trigonal HfSiC2 in P3m1, neutral Si_{Hf} (site 3 of 4), 48 atoms per supercell by hybrid DFT (HSE06) → theoretical maximum gap around the Fermi energy 1.520 eV, theoretical ε(lowest unoccupied) − ε(highest occupied) 1.520 eV
chalcopyrite copper aluminum disulfide in I-42d by revM06 → theoretical maximum gap around the Fermi energy 4.859 eV, theoretical ε(lowest unoccupied) − ε(highest occupied) 4.859 eV [measured: band gap 3.49 eV (chalcopyrite)]
tetragonal zircon bismuth vanadate in I4_1/amd, Hf_{Bi}, substituted fraction x = 1/6 by DFT (r2SCAN) → theoretical maximum gap around the Fermi energy 2.564 eV, theoretical ε(lowest unoccupied) − ε(highest occupied) 0.000 eV
CuBS2 in I-42d, As substituting for Cu, 1 in 10 by GAM → theoretical maximum gap around the Fermi energy 0.907 eV, theoretical ε(lowest unoccupied) − ε(highest occupied) 0.907 eV [measured: CuBS2 (I-42d): optical gap 3.61 eV (at an unstated temperature, by diffuse reflectance, on a powder)]
tetragonal KNaLaTaO5 in P4/nmm, Nb_{Ta}, substituted fraction x = 1/4 by DFT (PBEsol) → theoretical maximum gap around the Fermi energy 3.644 eV, theoretical ε(lowest unoccupied) − ε(highest occupied) 3.644 eV
rhombohedral CaNiPt3O8 in R-3m, neutral Ni_{Pt}, 26 atoms per supercell by hybrid DFT (HSE06) → theoretical maximum gap around the Fermi energy 1.871 eV, theoretical ε(lowest unoccupied) − ε(highest occupied) 1.871 eV, net μ_spin per cell 4 Bohr magnetons, maximum atom-resolved spin moment 1.764 Bohr magnetons
LuVO4 in C2/c, Ir substituting for Lu, 1 in 4 by hybrid DFT (HSE06) → theoretical maximum gap around the Fermi energy 2.686 eV, theoretical ε(lowest unoccupied) − ε(highest occupied) 2.686 eV [measured: undoped LuVO4 (I41/amd): band gap 3.76 eV (optical absorption)]
monoclinic aluminum niobate, Sn_{Al}, substituted fraction x = 1/6 by HISS → theoretical maximum gap around the Fermi energy 3.943 eV, theoretical ε(lowest unoccupied) − ε(highest occupied) 2.170 eV, net μ_spin per cell 1 Bohr magnetons, maximum atom-resolved spin moment 0.458 Bohr magnetons
NbMo2Se6, neutral v_{Se} (next to 3 Mo) in a sheet, 27 atoms per supercell by hybrid DFT (HSE06) → theoretical maximum gap around the Fermi energy 0.622 eV, theoretical ε(lowest unoccupied) − ε(highest occupied) 0.000 eV
rhombohedral YSc4CuS8 in R3m, Br_{S} (next to 1 Cu and 3 Sc), substituted fraction x = 1/16 by hybrid DFT (HSE06) → theoretical maximum gap around the Fermi energy 2.025 eV, theoretical ε(lowest unoccupied) − ε(highest occupied) 0.000 eV
Cu2CdSnS2Se2 in C2 by MS1 → theoretical maximum gap around the Fermi energy 0.494 eV, theoretical ε(lowest unoccupied) − ε(highest occupied) 0.040 eV
monoclinic Cu2ZnSiSe2Te2 in C2, In_{Zn}, 25% In-doped by hybrid DFT (HSE06) (remark: doubtful) → theoretical maximum gap around the Fermi energy 0.749 eV, net μ_spin per cell 0.000 Bohr magnetons, maximum atom-resolved spin moment 0.000 Bohr magnetons
monoclinic Cu3GaAl2Se6 in C2 by PBEsol+D3(BJ) → theoretical maximum gap around the Fermi energy 0.632 eV, theoretical ε(lowest unoccupied) − ε(highest occupied) 0.632 eV
triclinic Ga3BAs4 in P1, neutral As_{Ga} (site 2 of 3), 32 atoms per supercell by hybrid DFT (HSE06) → theoretical maximum gap around the Fermi energy 0.487 eV, theoretical ε(lowest unoccupied) − ε(highest occupied) 0.322 eV
rhombohedral SrIn2SnO6 in R3, Ga_{Sn}, substituted fraction x = 1/4 by M05-2X (remark: doubtful) → theoretical maximum gap around the Fermi energy 3.287 eV
rhombohedral BeZn4Te5 in R3m, Bi_{Zn} (site 3 of 4), substituted fraction x = 1/16 by r2SCAN0 (remark: doubtful) → theoretical maximum gap around the Fermi energy 0.847 eV, net μ_spin per cell 1 Bohr magnetons